DFT results

* TiBiRu2O6 (R3): DFT-r2SCAN maximum local spin moment 0.550 μB
* CoFe (R-3m), (11-20) surface, 7.5 Å film: DFT-PBEsol maximum local spin moment 2.890 μB
* In2GaAlO6 (R3), Zn dopant on an Al site (ZnAl), substitution level 1/4: DFT-PBE maximum local spin moment 0.074 μB
* Li6MnCl8 (Fm-3m): RPBE maximum local spin moment 4.351 μB
* CaSi2 (P4332), neutral Ca vacancy, 24-atom cell: DFT (LDA) maximum local spin moment 0.000 μB
* MgSiO3 (magnesium metasilicate) (C2/m), neutral Mg vacancy (VMg), 30-atom supercell: DFT-PBE maximum local spin moment 0.502 μB
* cubic cesium hexabromostannate, neutral Cs vacancy (VCs), 36-atom supercell: DFT-PBE maximum local spin moment 0.049 μB
* MnCrAl2O4Cl4 (Fmm2): vdW-DF-cx maximum local spin moment 3.720 μB
* Sr2NiWO6 (strontium nickel tungstate) (I4/m): DFT-PBE (remark: doubtful) maximum local spin moment 1.575 μB [experiment: ordered moment 1.9 μB (for Ni, give or take 0.2, at 1.5 K, by neutron diffraction, on a powder)]
* (100)-oriented TiBrCl surface (P4/nmm), 4.6 Å slab: DFT-PBE maximum local spin moment 1.464 μB
* CdNiCl4 (C2/m), sheet, 1 layer thick: r2SCAN+rVV10 maximum local spin moment 1.627 μB
* Sn2GeSiO8 (Cmm2), Bi dopant on a Sn site (BiSn) (site 1 of 2), substitution level 1/8: DFT-r2SCAN maximum local spin moment 0.128 μB
* PbFCl-type praseodymium oxychloride: DFT (LDA) maximum local spin moment 1.948 μB
* (100)-oriented TaVO4 surface (Cmmm), 9.8 Å slab: DFT-PBEsol (remark: doubtful: differences from other cells or methods may come from unequal k-meshes, smearings or other settings) maximum local spin moment 1.532 μB
* PbBiFeTiO6 (Imm2): BLYP maximum local spin moment 3.509 μB
* (001)-oriented rutile vanadium dioxide surface, 5.7 Å slab: PBE+U maximum local spin moment 1.052 μB
* ScSi2TaO8 (I-4m2), neutral Ta vacancy, 48-atom cell: DFT-PBE maximum local spin moment 0.348 μB
* cubic perovskite potassium manganese fluoride (Pm-3m): PBE+U (remark: not the ground state) maximum local spin moment 4.472 μB [experiment: ordered moment 5.1 μB (perovskite, for Mn, neutron diffraction)]
* FeBr3 (iron(III) bromide) (R-3): DFT (LDA) maximum local spin moment 3.741 μB [experiment: ordered moment 4.9 μB (single crystal, for Fe, 4.8 K, single-crystal neutron diffraction)]
* wolframite InTaO4 (P2/c), neutral Ta vacancy, 24-atom cell: DFT-PBE (remark: doubtful) maximum local spin moment 0.776 μB
* rhombohedral bismuth ferrite (R3c), neutral Fe vacancy (VFe), 30-atom supercell: DFT-r2SCAN maximum local spin moment 3.748 μB
* BaSrO2 (P4/mmm), Cs dopant on a Ba site (CsBa), substitution level 1/8: vdW-DF-cx maximum local spin moment 0.158 μB
* NaCrSe2 (R-3m): PBEsol0 maximum local spin moment 3.057 μB [experiment: ordered moment 2.36 μB (for Cr, powder neutron diffraction)]
* (11-20)-oriented MgNiO2 surface (R-3m), 4.5 Å slab: DFT-PBE maximum local spin moment 1.220 μB
* cubic strontium titanate, neutral antisite Ti on the Sr sublattice (TiSr), 40-atom supercell: DFT-PBEsol maximum local spin moment 1.430 μB
* CrTaO4 (chromium tantalate) (Pmn21), (100) surface, 4.5 Å slab: DFT-PBEsol maximum local spin moment 2.309 μB
* Na3Cl2I (P-3m1), Se dopant on an I site (SeI), ε_biaxial = +2.4%, strain plane (0001) in the ordered-cell basis, doping level 1/4: PW91 maximum local spin moment 0.715 μB
* alpha-copper metavanadate: DFT (LDA) maximum local spin moment 0.315 μB [experiment: CuV2O6 (triclinic, P-1): ordered moment 0.72 μB (for Cu, 0 K, powder neutron diffraction with NMR extrapolation)]
* NaMnP (P4/nmm): HSEsol maximum local spin moment 2.574 μB [experiment: ordered moment 3.63 μB (for Mn, at 15 K, by neutron diffraction)]
* (100)-oriented CaCoNiAs2 surface (I-4m2), 4.0 Å slab: DFT-PBEsol (remark: doubtful) maximum local spin moment 0.000 μB
* H4CoO2Cl2 (C2/m): DFT-r2SCAN maximum local spin moment 2.664 μB [experiment: ordered moment 3.3 μB (for Co)]
* TiBiFe2O6 (R3), Pb dopant on a Fe site (PbFe) (6-fold site), substitution level 1/8: DFT-PBEsol (remark: not the ground state) maximum local spin moment 3.589 μB